Simulation summary

HSE06 gives CsI3 (cesium triiodide) [R-3m, #166] a density ρ of 2.801 g/cc, an average nearest-neighbour interatomic distance of 3.165 Å, a cell length a of 6.359 Å, a c-axis lattice parameter of 26.08 Å and a mean distance between the I site and its first-shell neighbors of 2.906 Å. Experiment gives CsI3 (Pnma) a density of 4.47 g/cm³. HSE06+D3 gives C2F6Zn [P21/c, #14] (at 2 GPa) a density ρ of 3.106 g/cc, an average nearest-neighbour interatomic distance of 1.430 Å and a mean distance between the F site and its first-shell neighbors of 1.367 Å. PBEsol gives Al2CuRu [Imm2, #44] a density ρ of 6.744 g/cc, an average nearest-neighbour interatomic distance of 2.543 Å, a cell length a of 2.981 Å, a lattice parameter b of 7.852 Å, a c-axis lattice parameter of 4.599 Å and an average distance from the Ru site to its 12 nearest neighbors of 2.686 Å. r2SCAN predicts that Cu4InZr [F-43m, #216] has a density ρ of 8.729 g/cc, an average nearest-neighbour interatomic distance of 2.630 Å, a cell length a of 7.049 Å and an average distance from the In site to its 16 nearest neighbors of 2.955 Å. r2SCAN predicts that V7Ag [Im-3m] has a density ρ of 7.059 g/cc, an average nearest-neighbour interatomic distance of 2.608 Å, a cell length a of 6.023 Å and an average distance from the Ag site to its 8 nearest neighbors of 2.608 Å. r2SCAN gives Ba5In [P4/mmm, #123] a density ρ of 3.890 g/cc, an average nearest-neighbour interatomic distance of 3.995 Å, a cell length a of 4.343 Å, a c-axis lattice parameter of 18.13 Å and an average distance from the In site to its 8 nearest neighbors of 3.647 Å. r2SCAN gives B2 YbZn a density ρ of 8.881 g/cc. r2SCAN gives Ba2CaSe3 [P-3m1] a density ρ of 4.627 g/cc, an average nearest-neighbour interatomic distance of 3.176 Å, a cell length a of 4.528 Å, a c-axis lattice parameter of 11.15 Å and an average distance from the Se site to its 6 nearest neighbors of 3.211 Å. PBEsol predicts that Cu2Mo2O7 [P-1, #2] has a density ρ of 5.370 g/cc, an average nearest-neighbour interatomic distance of 1.809 Å, a cell length a of 6.039 Å, a lattice parameter b of 7.059 Å and a mean distance between the Cu site and its first-shell neighbors of 2.159 Å. r2SCAN predicts that YIn2Ga2P5 [Immm] has a density ρ of 5.152 g/cc, an average nearest-neighbour interatomic distance of 2.620 Å, a cell length a of 3.765 Å, a lattice parameter b of 5.523 Å, a c-axis lattice parameter of 19.00 Å and an average distance from the P site to its 6 nearest neighbors of 2.706 Å. r2SCAN predicts that BeSe4TeZn4 [R3m, #160] has a density ρ of 5.222 g/cc, an average nearest-neighbour interatomic distance of 2.406 Å, a cell length a of 4.007 Å, a c-axis lattice parameter of 48.99 Å and an average distance from the Be site to its 4 nearest neighbors of 2.398 Å. PBEsol gives Heusler MnPd2Sn a density ρ of 10.16 g/cc, an average nearest-neighbour interatomic distance of 2.737 Å, a cell length a of 6.321 Å and an average distance from the Sn site to its 12 nearest neighbors of 2.878 Å. In experiments on MnPd2Sn (Fm-3m), a = 6.383 Å (polycrystal, X-ray diffraction).